Compound & Symmetry & System & expt. & Functional & Remark & Result \\
\hline
SnPtS$_{2}$Se$_{2}$ & No. 44 & - & - & r²SCAN+D3(BJ) & - & bulk modulus 47 GPa \\
LiF & Fm-3m & (001) surface, 16.0 Å film & LiF (Fm-3m): electron affinity 1 eV (nanostructure, 15 nm nanocrystalline film on Si(001), not epitaxial, (e) & HSE06@PBE & - & electron affinity 0.72 eV \\
Al$_{2}$CS & No. 156 & (11$\bar{2}$0) slab, 5.2 Å slab & - & PET-MAD-S 1.6+D3(BJ) (machine-learned potential) & - & surface energy 1.52 J/m2 \\
PtSeS & - & nanosheet & - & LAK & - & calculated band gap 1.76 eV \\
In$_{3}$GaPSb$_{2}$As & No. 25 & - & - & PBE0 & doubtful: it includes the strain energy of another functional's geometry & energy of mixing from In3GaPAs3 and In3GaPSb3 in the Pmm2 structure 26.29 meV/atom \\
CoPt & No. 10 & (001) slab, 6.5 Å slab & - & r2SCAN meta-GGA & - & density of states within about 0.2 eV of the Fermi level 0.935 states/eV per atom; spin polarisation near the Fermi level -67.66 %; largest spin moment on one atom 2.108 μB \\
B1 CsI & - & - & CsI (Pm-3m): optical gap 5.88 eV (9 K, three-photon spectroscopy) & HSE06@PBE & - & calculated smallest direct gap 4.934 eV \\
YScIn$_{2}$N$_{4}$ & No. 25 & - & - & DFT (PBEsol) & - & calculated band gap 1.43 eV \\
EuGe2-type BaSi$_{2}$ & - & (11$\bar{2}$0) slab, 4.1 Å slab & - & r2SCAN meta-GGA & - & work function 3.19 eV \\
GeSe$_{2}$ & No. 122 & - & a = 5.731, c = 9.691 Å (powder X-ray diffraction) & DFT (PBE) & - & lattice constant a 6.056 Å; lattice constant c 9.639 Å \\
Zr$_{2}$TiN$_{3}$ & No. 164 & (10$\bar{1}$0) slab, 10.9 Å slab & - & DFT-LDA & - & density of states within about 0.2 eV of the Fermi level 0.428 states/eV per atom \\
TiSi & Cmmm & (010) surface, 10.3 Å film & - & SCAN & - & density of states within about 0.2 eV of the Fermi level 0.619 states/eV per atom \\
diamond cubic Si & Fd-3m & - & band gap 1.1 eV (diamond structure, 0 K) & PBE0 & - & calculated band gap 1.91 eV \\
Janus SnSSe & No. 156 & nanosheet, number of layers: 2 & - & r2SCAN meta-GGA & doubtful & ionization energy 6.18 eV \\
Pd$_{4}$Al$_{3}$Si & No. 146 & neutral Pd monovacancy (next to 5 Al, 6 Pd and 2 Si), 32-atom supercell, elemental reference states & - & PET-MAD-S 1.6 (machine-learned potential) & - & defect formation energy 2.26 eV \\
CdHg2Zn2Te5 & Imm2 & - & - & MACE-MPA-0 (machine-learned potential) & - & volume 33.9 Å³/atom \\